Simulation summary

compound; space group; functional; shear modulus [GPa]; Young modulus [GPa]; experiment
tetragonal Ti₂ZnAl; P4/mmm, no. 123; r²SCAN; 73; 182; -
Nb₄AlC₃ MAX phase; -; r²SCAN; 154; 376; shear modulus = 127 GPa (413 MAX phase), Young's modulus = 306 GPa (413 MAX phase)
cubic La₄Sb₃; I-43d, no. 220; r²SCAN+rVV10; 30; 77; -
hexagonal Rb₄Au₆Se₃S₂; P-62c, no. 190; r²SCAN+rVV10; 8; 21; -
orthorhombic Mn₄Rh₂As₃; Amm2, no. 38; r²SCAN; 46; 122; -
monoclinic Sn₈(SCN)₇(SeCN)F₈; Cm, no. 8; r²SCAN+rVV10; 8; 21; -
Sr2NiGe3; Fmmm; GGA-PBEsol; 40; 99; -
Th2Au; I4/mcm; r²SCAN+rVV10; 29; 78; -
orthorhombic Zr₃CTe; Cmcm, no. 63; r²SCAN; 72; 183; -
zircon-type lutetium(III) phosphate; -; r²SCAN+rVV10; 77; 200; shear modulus = 73.3 GPa (Hill average of elastic constants measured by Brillouin scattering), Young's modulus = 192.1 GPa (Hill average of elastic constants measured by Brillouin scattering)
Ni2InGe; P21/m; r²SCAN; 49; 130; -
tetragonal MoCr₄; I4/m, no. 87; r²SCAN; 113; 260; -
rhombohedral Mg₂GaSbO₆; R3, no. 146; r²SCAN; 97; 247; -
CaCoOS; P63mc; r²SCAN+U; 36; 94; -
rhombohedral EuY; R3m, no. 160; r²SCAN; 18; 43; -
Bi25O38; P1; r²SCAN+rVV10; 31; 77; -